Simulation summary

At the MACE-MPA-0 (machine-learned potential) level, Al3C4Ta2 (P6_3/mmc, #194) shows a polycrystalline shear modulus in the Voigt-Reuss-Hill approximation of 125.4 GPa, a polycrystalline Young's modulus (Hill) of 319.6 GPa, a second-order elastic constant C11 of 455.3 GPa, a second-order elastic constant C12 of 187.9 GPa, a second-order elastic constant C13 of 145.5 GPa and a second-order elastic constant C33 of 309.2 GPa.
At the PET-OMAD-S (machine-learned potential) level, Ge2SSe (P4/mmm, #123) shows a polycrystalline shear modulus in the Voigt-Reuss-Hill approximation of 34.93 GPa, a polycrystalline Young's modulus (Hill) of 88.88 GPa, a second-order elastic constant C11 of 110.5 GPa, a second-order elastic constant C12 of 72.09 GPa, a second-order elastic constant C13 of 12.56 GPa and a second-order elastic constant C33 of 169.9 GPa.
At the PET-OMat-S (machine-learned potential) level, strontium disilicide (P-3m1, #164) shows a polycrystalline shear modulus in the Voigt-Reuss-Hill approximation of 38.45 GPa, a polycrystalline Young's modulus (Hill) of 93.08 GPa, a second-order elastic constant C11 of 115.9 GPa, a second-order elastic constant C12 of 41.42 GPa, a second-order elastic constant C13 of 23.89 GPa and a second-order elastic constant C33 of 83.02 GPa.
According to MACE-MPA-0 (machine-learned potential), Al3Co3NbTi (R-3m, #166) has a polycrystalline shear modulus in the Voigt-Reuss-Hill approximation of 62.79 GPa, a polycrystalline Young's modulus (Hill) of 163.9 GPa, a second-order elastic constant C11 of 249.1 GPa, a second-order elastic constant C12 of 90.55 GPa, a second-order elastic constant C13 of 78.14 GPa and a second-order elastic constant C33 of 267.9 GPa.
According to PET-OMat-S (machine-learned potential), ZrNbTi2O8 (C222) has a polycrystalline shear modulus in the Voigt-Reuss-Hill approximation of 37.48 GPa and a polycrystalline Young's modulus (Hill) of 104.9 GPa.
According to PBE+rVV10L, zinc-blende gallium monoarsenide (F-43m, #216) has a polycrystalline shear modulus in the Voigt-Reuss-Hill approximation of 40.46 GPa, a polycrystalline Young's modulus (Hill) of 100.2 GPa, a second-order elastic constant C11 of 101.6 GPa, a second-order elastic constant C12 of 44.95 GPa and a second-order elastic constant C44 of 51.35 GPa. Experiment gives GaAs (F-43m) a shear modulus of 46.6 GPa, a Young's modulus of 120 GPa (zincblende), a C11 of 119 GPa (300 K), a C12 of 53.72 GPa (single crystal, 300 K) and a C44 of 59.9 GPa (zincblende, 300 K).
At the PET-OMat-S (machine-learned potential) level, Co3Ge2 (P-6m2) shows a polycrystalline shear modulus in the Voigt-Reuss-Hill approximation of 58.08 GPa, a polycrystalline Young's modulus (Hill) of 155.2 GPa, a second-order elastic constant C11 of 230.5 GPa, a second-order elastic constant C12 of 127.7 GPa, a second-order elastic constant C13 of 103.1 GPa and a second-order elastic constant C33 of 294.3 GPa.
At the MACE-MPA-0 (machine-learned potential) level, B2 LuMg (Pm-3m, #221) shows a polycrystalline shear modulus in the Voigt-Reuss-Hill approximation of 23.32 GPa, a polycrystalline Young's modulus (Hill) of 60.03 GPa, a second-order elastic constant C11 of 61.67 GPa, a second-order elastic constant C12 of 39.57 GPa, a second-order elastic constant C44 of 38.26 GPa and a ν_VRH of 0.287.
At the MACE-MPA-0 (machine-learned potential) level, HfZr2Nb2O10 (R-3m) shows a polycrystalline shear modulus in the Voigt-Reuss-Hill approximation of 89.78 GPa, a polycrystalline Young's modulus (Hill) of 241.3 GPa, a second-order elastic constant C11 of 377.4 GPa, a second-order elastic constant C12 of 169.8 GPa, a second-order elastic constant C13 of 227.1 GPa and a second-order elastic constant C33 of 315.9 GPa.
According to AM05, HfN3P (Amm2, #38) has a polycrystalline shear modulus in the Voigt-Reuss-Hill approximation of 67.69 GPa, a polycrystalline Young's modulus (Hill) of 180.4 GPa, a ν_VRH of 0.332, a vL (polycrystal) of 6.766 km s⁻¹ and a vt (polycrystal) of 3.390 km s⁻¹.
At the EAM (force field) level, Co2FeNi (I4/mmm, #139) shows a polycrystalline shear modulus in the Voigt-Reuss-Hill approximation of 56.19 GPa, a polycrystalline Young's modulus (Hill) of 151.1 GPa, a second-order elastic constant C11 of 195.6 GPa, a second-order elastic constant C12 of 140.1 GPa, a second-order elastic constant C13 of 150.2 GPa and a second-order elastic constant C33 of 183.7 GPa.
At the DFT (PBE) level, Al3P2Sb (Imm2, #44) (on the lattice of Ga3P2Sb) shows a polycrystalline shear modulus in the Voigt-Reuss-Hill approximation of 39.68 GPa, a polycrystalline Young's modulus (Hill) of 99.97 GPa, a ν_VRH of 0.260, a vL (polycrystal) of 6.272 km s⁻¹ and a vt (polycrystal) of 3.573 km s⁻¹.
At the MACE-MPA-0 (machine-learned potential) level, GeMg2O6Si (R3, #146) shows a polycrystalline shear modulus in the Voigt-Reuss-Hill approximation of 105.6 GPa, a polycrystalline Young's modulus (Hill) of 263.9 GPa, a second-order elastic constant C11 of 372.1 GPa, a second-order elastic constant C12 of 131.6 GPa, a second-order elastic constant C13 of 70.48 GPa and a second-order elastic constant C33 of 309.6 GPa.
According to SevenNet-0+D3(BJ) (machine-learned potential), Ge2HfO8Zr (C222, #21) has a polycrystalline shear modulus in the Voigt-Reuss-Hill approximation of 50.20 GPa, a polycrystalline Young's modulus (Hill) of 137.2 GPa, a ν_VRH of 0.367, a vL (polycrystal) of 6.343 km s⁻¹, a vt (polycrystal) of 2.907 km s⁻¹ and an elastic Debye temperature θD of 418.6 K.
According to SevenNet-l3i5 (machine-learned potential), Ba2MnO6Sn (P4/mmm, #123) (remark: not the ground state) has a polycrystalline shear modulus in the Voigt-Reuss-Hill approximation of 84.47 GPa, a polycrystalline Young's modulus (Hill) of 207.7 GPa, a second-order elastic constant C11 of 246.0 GPa, a second-order elastic constant C12 of 64.36 GPa, a second-order elastic constant C13 of 74.06 GPa and a second-order elastic constant C33 of 234.6 GPa.
According to DFT (PBE), Ba2TiSnO6 (P4/mmm) (on the lattice of Sr2TiSnO6) has a polycrystalline shear modulus in the Voigt-Reuss-Hill approximation of 114.6 GPa, a polycrystalline Young's modulus (Hill) of 287.2 GPa, a second-order elastic constant C11 of 342.0 GPa, a second-order elastic constant C12 of 117.4 GPa and a second-order elastic constant C13 of 119.5 GPa.
At the PET-OMat-S (machine-learned potential) level, Cs2I6PbSn (P4/m, #83) shows a polycrystalline shear modulus in the Voigt-Reuss-Hill approximation of 6.10 GPa, a polycrystalline Young's modulus (Hill) of 16.10 GPa, a second-order elastic constant C11 of 19.19 GPa, a second-order elastic constant C12 of 12.67 GPa, a second-order elastic constant C13 of 9.48 GPa and a second-order elastic constant C33 of 35.42 GPa.
At the MACE-MPA-0 (machine-learned potential) level, HgS3Zn2 (P3m1, #156) shows a polycrystalline shear modulus in the Voigt-Reuss-Hill approximation of 23.01 GPa, a polycrystalline Young's modulus (Hill) of 61.19 GPa, a second-order elastic constant C11 of 93.35 GPa, a second-order elastic constant C12 of 39.84 GPa, a second-order elastic constant C13 of 39.35 GPa and a second-order elastic constant C33 of 119.0 GPa.
At the GFN1-xTB (tight binding) level, fluorite-type cobalt disilicide (Fm-3m, #225) shows a polycrystalline shear modulus in the Voigt-Reuss-Hill approximation of 43.85 GPa, a polycrystalline Young's modulus (Hill) of 121.3 GPa, a second-order elastic constant C11 of 217.0 GPa, a second-order elastic constant C12 of 151.4 GPa and a second-order elastic constant C44 of 53.24 GPa. When it is measured, the Young's modulus is 160 GPa, the C11 is 225 GPa (single crystal, 298 K, ultrasonic), the C12 is 138 GPa (single crystal, 298 K, ultrasonic) and the C44 is 84 GPa (single crystal, 298 K, ultrasonic).
At the PET-MAD-S 1.6 (machine-learned potential) level, CNb2Si (R-3m, #166) shows a polycrystalline shear modulus in the Voigt-Reuss-Hill approximation of 83.23 GPa, a polycrystalline Young's modulus (Hill) of 218.9 GPa, a second-order elastic constant C11 of 287.2 GPa, a second-order elastic constant C12 of 125.5 GPa, a second-order elastic constant C13 of 163.4 GPa and a second-order elastic constant C33 of 303.3 GPa.
At the r2SCAN meta-GGA level, BaSe (Fm-3m) (on the lattice of BaS) shows a polycrystalline shear modulus in the Voigt-Reuss-Hill approximation of 26.93 GPa, a polycrystalline Young's modulus (Hill) of 70.13 GPa, a second-order elastic constant C11 of 140.3 GPa, a second-order elastic constant C12 of 18.55 GPa and a second-order elastic constant C44 of 14.47 GPa.
At the PET-OMat-S (machine-learned potential) level, potassium metaaluminate (Fd-3m, #227) shows a polycrystalline shear modulus in the Voigt-Reuss-Hill approximation of 38.01 GPa, a polycrystalline Young's modulus (Hill) of 100.2 GPa, a second-order elastic constant C11 of 111.7 GPa, a second-order elastic constant C12 of 82.29 GPa, a second-order elastic constant C44 of 70.32 GPa and a ν_VRH of 0.319.
At the PET-OMat-S (machine-learned potential) level, Co2MoTi (Fm-3m, #225) shows a polycrystalline shear modulus in the Voigt-Reuss-Hill approximation of 38.92 GPa, a polycrystalline Young's modulus (Hill) of 108.6 GPa, a second-order elastic constant C11 of 191.7 GPa, a second-order elastic constant C12 of 164.9 GPa, a second-order elastic constant C44 of 76.54 GPa and a ν_VRH of 0.396.
At the r2SCAN meta-GGA level, AlSb (F-43m) shows a polycrystalline shear modulus in the Voigt-Reuss-Hill approximation of 32.34 GPa, a polycrystalline Young's modulus (Hill) of 81.34 GPa, a second-order elastic constant C11 of 86.12 GPa, a second-order elastic constant C12 of 40.80 GPa and a second-order elastic constant C44 of 41.05 GPa. As measured, it has a shear modulus of 31.9 GPa, a Young's modulus of 83 GPa (polycrystal, 298 K), a C11 of 89.4 GPa (ZnS type, single crystal, adiabatic), a C12 of 43.41 GPa (zinc blende, 300 K) and a C44 of 41.55 GPa (sphalerite, 300 K, ultrasonic wave propagation).
According to MACE-MPA-0 (machine-learned potential), Ag2AlGaS4 (I-4, #82) has a polycrystalline shear modulus in the Voigt-Reuss-Hill approximation of 18.67 GPa, a polycrystalline Young's modulus (Hill) of 50.58 GPa, a second-order elastic constant C11 of 74.89 GPa, a second-order elastic constant C12 of 54.04 GPa, a second-order elastic constant C13 of 50.39 GPa and a second-order elastic constant C33 of 66.05 GPa.
According to DFT (PBE), TaNb2Sb3 (Cm) (remark: doubtful) has a polycrystalline shear modulus in the Voigt-Reuss-Hill approximation of 62.65 GPa, a polycrystalline Young's modulus (Hill) of 161.9 GPa, a ν_VRH of 0.292, a vL (polycrystal) of 4.750 km s⁻¹, a vt (polycrystal) of 2.575 km s⁻¹ and an elastic Debye temperature θD of 307.9 K.
According to PET-MAD-S 1.6 (machine-learned potential), Zn3Sb2S2Cl8 (C2/m) has a polycrystalline shear modulus in the Voigt-Reuss-Hill approximation of 13.81 GPa, a polycrystalline Young's modulus (Hill) of 34.98 GPa, a ν_VRH of 0.266, a vL (polycrystal) of 3.472 km s⁻¹, a vt (polycrystal) of 1.960 km s⁻¹ and an elastic Debye temperature θD of 224.3 K.
According to PET-OMat-S (machine-learned potential), CoRh (P3m1, #156) (remark: not the ground state) has a polycrystalline shear modulus in the Voigt-Reuss-Hill approximation of 110.7 GPa, a polycrystalline Young's modulus (Hill) of 281.4 GPa, a second-order elastic constant C11 of 373.6 GPa, a second-order elastic constant C12 of 138.1 GPa, a second-order elastic constant C13 of 109.7 GPa and a second-order elastic constant C33 of 387.1 GPa.
According to PET-OMat-S (machine-learned potential), fluorite-type SnO2 (Fm-3m) has a polycrystalline shear modulus in the Voigt-Reuss-Hill approximation of 44.00 GPa, a polycrystalline Young's modulus (Hill) of 121.8 GPa, a second-order elastic constant C11 of 433.6 GPa, a second-order elastic constant C12 of 45.91 GPa and a second-order elastic constant C44 of 4.67 GPa. Measurements on SnO2 (P42/mnm) find a shear modulus of 101.8 GPa (single crystal, average of measured elastic constants) and a Young's modulus of 230 GPa (typical, dense ceramic).
According to PET-OMat-S (machine-learned potential), MoOsTa2 (Fm-3m, #225) has a polycrystalline shear modulus in the Voigt-Reuss-Hill approximation of 123.8 GPa, a polycrystalline Young's modulus (Hill) of 320.1 GPa, a second-order elastic constant C11 of 467.2 GPa, a second-order elastic constant C12 of 152.2 GPa, a second-order elastic constant C44 of 105.4 GPa and a ν_VRH of 0.293.
According to PET-OMat-S (machine-learned potential), AlIn2N3 (P3m1, #156) has a polycrystalline shear modulus in the Voigt-Reuss-Hill approximation of 65.67 GPa, a polycrystalline Young's modulus (Hill) of 169.8 GPa, a second-order elastic constant C11 of 233.8 GPa, a second-order elastic constant C12 of 86.53 GPa, a second-order elastic constant C13 of 74.55 GPa and a second-order elastic constant C33 of 291.0 GPa.
At the MACE-MPA-0 (machine-learned potential) level, HfZr3Si3Ge (Pm) shows a polycrystalline shear modulus in the Voigt-Reuss-Hill approximation of 97.84 GPa, a polycrystalline Young's modulus (Hill) of 239.5 GPa, a ν_VRH of 0.224, a vL (polycrystal) of 6.215 km s⁻¹, a vt (polycrystal) of 3.707 km s⁻¹ and an elastic Debye temperature θD of 468.3 K.